First-principles data

Within DFT (PBEsol), Ga2AlAs3 (Imm2) (+4.5% biaxial (001) strain at constant perpendicular cell length) (remark: doubtful: the gap is so narrow that the bands may be crossed or inverted) is found to have a computed direct band gap of 0.094 eV.

MnFe4Pt2Ni3 (Pm) was studied in vdW-DF-cx, where its magnetic moment equals 1.7 Bohr magnetons per atom.

ordered Sn0.2Si0.8C (P3m1) was studied in GW (G0W0 from PBE), where its computed bandgap energy equals 1.7 eV.

brucite-type H2CoO2 ((0001)-plane biaxial strain: -0.5%) was studied in r2SCAN+rVV10, where its degree of spin polarisation around E_F equals -100 %, its largest on-site spin moment equals 2.705 μB, its strain-induced change in total energy equals 0.161 meV atom⁻¹ and its mean in-plane stress σ_∥ (positive = tensile) equals -0.900 GPa.

Within CHGNet 0.3.0+D3(BJ) (machine-learned potential), In2O3 (Pbcn) (-2.4% uniaxial strain along [001]) is found to have a strain-induced change in total energy of 2.945 meV atom⁻¹ and a uniaxial tensile stress (negative in compression) of -3.087 GPa.

Within DFT (PBEsol), LaAg2 (P6/mmm) is found to have a crystallographic density D_x of 8.385 g/cm3, a mean nearest-neighbour (NN) spacing of 2.930 Å, a lattice parameter a of 4.772 Å, a lattice parameter c of 3.561 Å and an average distance from the Ag site to its 3 nearest neighbors of 2.755 Å.

Ca2Si (Fm-3m) was studied in BLYP+D3(BJ), where its K_0 equals 42 GPa.

AuGaO2 (R3m) was studied in rev-vdW-DF2, where its average electron speed at the Fermi level equals 1.291 10⁵ m/s.

Within DFT (PBEsol), Pt2AgCu3 (Pm) is found to have an average distance from the Pt site to its 12 nearest neighbors of 2.699 Å.

As measured, CdSe (P63mc) has a shear modulus of 15.3 GPa, a Young's modulus of 42 GPa, a C11 of 74.1 GPa (hexagonal, single crystal, 298 K), a C12 of 45.16 GPa (hexagonal, single crystal, 298 K), a C13 of 39.3 GPa (at room temperature, on a single crystal) and a C33 of 84.51 GPa (single crystal, 300 K). Within MACE-MPA-0+D3(BJ) (machine-learned potential), wurtzite CdSe is found to have a polycrystalline shear modulus in the Voigt-Reuss-Hill approximation of 11.58 GPa, a modulus of elasticity (Hill average) of 31.96 GPa, a C11 of 59.68 GPa, a C12 of 39.04 GPa, a C13 of 31.31 GPa and a C33 of 75.14 GPa.

Within GFN1-xTB (tight binding), SiGe (Cc) (-2% biaxial strain in the (010) plane) is found to have a mean atomic volume of 23 Å3/atom.

Within SevenNet-0 (machine-learned potential), KLaTi2O6 (Fm-3m) (remark: doubtful: the cells may differ in a second way, such as a distortion that only some of them made, so their differences needn't come from the stated change) is found to have a total-energy difference E − E(ordered Amm2) of 54.55 meV atom⁻¹.

Tb11Cr4In9 (Cmmm) was studied in DFT (PBE), where its formation energy per atom equals -0.2 eV/atom.

Within PET-OMAD-S (machine-learned potential), Au3NbSe4 (P-43m) is found to have a K_0 of 36 GPa.

Ti3GeO8 (P3m1) ((11-20)-plane biaxial strain: +2%) was studied in optB88-vdW, where its strain-induced change in total energy equals 5.603 meV atom⁻¹ and its mean in-plane stress σ_∥ (positive = tensile) equals 1.992 GPa.

Within DFT (r2SCAN), Bi2FeAlO6 (R3) (remark: doubtful: it includes the strain energy of another functional's geometry) is found to have a formation energy per atom of -1.9 eV/atom.